According to r2SCAN+rVV10, Li2Bi4Se7 in P-3m1 has a bulk elastic modulus of 36 GPa.
At the r²SCAN level, Y2MgTe4 in Fd-3m shows a bulk elastic modulus of 43 GPa.
At the GGA-PBEsol level, LuFeC in P42/mmc shows a bulk elastic modulus of 140 GPa.
According to r²SCAN, MnAlF7 in Imma has a bulk elastic modulus of 46 GPa.
According to r²SCAN, antiperovskite Co3CuN has a bulk elastic modulus of 214 GPa.
According to r²SCAN, Mn2RuSn in I-4m2 has a bulk elastic modulus of 134 GPa.
At the r²SCAN level, monoclinic LaNbO4 shows a bulk elastic modulus of 102 GPa. As measured, LaNbO4 (C2/c) has a bulk modulus of 111 GPa (high-pressure study to 3.3 GPa).
At the r²SCAN level, Ir2P in Fm-3m shows a bulk elastic modulus of 303 GPa. Experiment gives it a bulk modulus of 306 GPa (cubic anti-fluorite (CaF2-type), 300 K, synchrotron powder XRD in diamond anvil cell).
At the r²SCAN level, Cr2GeC MAX phase shows a bulk elastic modulus of 95 GPa. In the lab, Cr2GeC (P63/mmc) shows a bulk modulus of 169 GPa (powder, synchrotron XRD in a diamond anvil cell to 48 GPa).
According to r²SCAN, Hf4MnSb2 in I4/mcm has a bulk elastic modulus of 89 GPa.
At the r2SCAN+rVV10 level, GaGeSb in P-3m1 shows a bulk elastic modulus of 58 GPa.
According to r2SCAN+U, Li3Mn8O16 in Pm has a bulk elastic modulus of 125 GPa.
According to r²SCAN, W2OsC in R-3m has a bulk elastic modulus of 349 GPa.
According to r2SCAN+rVV10, NiAl2(P2S6)S2 in C2/m has a bulk elastic modulus of 32 GPa.
According to r²SCAN, TaVS6 in P-1 has a bulk elastic modulus of 33 GPa.
At the r²SCAN level, Ni8Pd in I4/mmm shows a bulk elastic modulus of 214 GPa.
According to r²SCAN, Ni5Zn in Pmmn has a bulk elastic modulus of 198 GPa.
At the r²SCAN level, CuScZrS4 in Imma shows a bulk elastic modulus of 85 GPa.
At the r²SCAN level, Na2ZnBe2O4 in Cm shows a bulk elastic modulus of 60 GPa.
According to r²SCAN, Ag2BeSiO4 in I-4 has a bulk elastic modulus of 141 GPa.
At the r²SCAN level, HfTi8PbSi2C6 in R3m shows a bulk elastic modulus of 177 GPa.
According to r2SCAN+U+rVV10, Cu2O(SeO4) in C2/c has a bulk elastic modulus of 111 GPa.
At the r2SCAN+U+rVV10 level, Fe2O3 in C2/m shows a bulk elastic modulus of 177 GPa. Measurements on Fe2O3 (corundum type (alpha), R-3c) find a bulk modulus of 202.7 GPa (ceramic, ultrasonic).
At the r²SCAN level, CaMnFeNbN4 in P-421m shows a bulk elastic modulus of 129 GPa.